Benchmark for C14 Laves phase ScTc2 (P63/mmc)

Superconducting temperature: calculated: isotropic Eliashberg theory in PBEsol 18.8 K; anisotropic Eliashberg theory in PBEsol 19.7 K; isotropic Eliashberg theory in r2SCAN 18.4 K; anisotropic Eliashberg theory in r2SCAN 19.6 K | lab: 10.9 K
Lattice constant c: calculated: r2SCAN meta-GGA 8.542 Å | lab: 8.571 Å (MgZn2 type (C14))
Band gap: calculated: DFT-LDA 0.00 eV; GAM 0.00 eV; r2SCAN+SOC 0.00 eV; r2SCAN meta-GGA 0.00 eV; DFT (PBEsol) 0.00 eV; WC 0.00 eV; HSE06 hybrid DFT 0.00 eV; DFT (PBE) 0.00 eV | lab: 0 eV (a metal, no gap)
Lattice constant a: calculated: r2SCAN meta-GGA 5.217 Å | lab: 5.223 Å (MgZn2 type (C14))